Calculated properties

compound	space group	system	measured	functional	mean atomic volume [Å^3/atom]
Nb3Ti2Si3	P63/mcm, #193	-	-	r²SCAN	15.6
CaZn2As2	P-3m1, #164	-	volume = 21.03 Å³/atom (diffraction)	r2SCAN+D3(BJ)	20.4
indium(II) telluride (InTe)	P-6m2, #187	+1.5% biaxial strain in the (0001) plane	unstrained InTe (Fm-3m): volume = 29.22 Å³/atom (diffraction)	PET-OMat-S+D3(BJ) (machine-learned potential)	35.9
MnPBr	Pca21, #29	no spin	-	LDA	15.7
ZnS	P63mc	-0.8% biaxial strain in the (0001) plane	unstrained ZnS (16-layer polytype, P63mc): volume = 19.78 Å³/atom (diffraction)	Stillinger-Weber (force field)	19.6
GeBi2Se2Te2	I-4m2, #119	at 8 GPa	-	r²SCAN	27.4
Y4CdAs4S	R3m, #160	-1% uniaxial strain along [0001]	-	PBE	32.5
SrCaTi2O6	I-42m, #121	at 12 GPa	-	PET-OMat-S (machine-learned potential)	11.1
rutile titanium(IV) oxide	P42/mnm, #136	+2% uniaxial strain along [100]	unstrained TiO2 (P42/mnm): volume = 10.40 Å³/atom (diffraction)	revPBE	10.9
VOF	Pnma	-	-	PBEsol	9.7
ordered Sc0.5In0.5N	C2/c, #15	-	-	PBE	12.3
ZrSiC2	R3m, #160	at 2.5 GPa	-	PBEsol	13.0
Sr2LuNbO6	P4/mmm, #123	-	-	SevenNet-l3i5 (machine-learned potential)	14.5
NbMoO5	Amm2, #38	-	-	PBE	13.8
cubic lanthanum aluminum oxide	-	+1.5% biaxial strain in the (001) plane	unstrained LaAlO3 (Pm-3m): volume = 11.08 Å³/atom (diffraction)	PBEsol	11.0
CuGa5Se8	P-42m, #111	-3.6% uniaxial strain along [110]	-	LDA	22.3
spinel tritin tetranitride	Fd-3m, #227	at 12 GPa	-	PET-MAD-S 1.6+D3(BJ) (machine-learned potential)	12.4
CuPt-ordered In2AsSb	R3m	+0.8% biaxial strain in the (11-20) plane	-	PET-OMat-S (machine-learned potential)	33.4
Na4RuIrO6	C2	-	-	vdW-DF-cx	11.4
CaTi4S8	R-3m, #166	-	-	PBE	21.3
Cu3SbS4	I-43m, #217	-	Cu3SbS4 (I-42m): volume = 19.55 Å³/atom (diffraction)	PET-MAD-S 1.6 (machine-learned potential)	17.6
ScBi2FeO6	R3, #146	+1% biaxial strain in the (0001) plane	-	PET-OMat-S (machine-learned potential)	13.6
ordered Sn0.125Si0.875C	R3m, #160	+1% uniaxial strain along [11-20]	-	PET-OMAD-S (machine-learned potential)	11.1
SiGe3O8	Immm	-2% biaxial strain in the (001) plane	-	PET-OMat-S (machine-learned potential)	9.0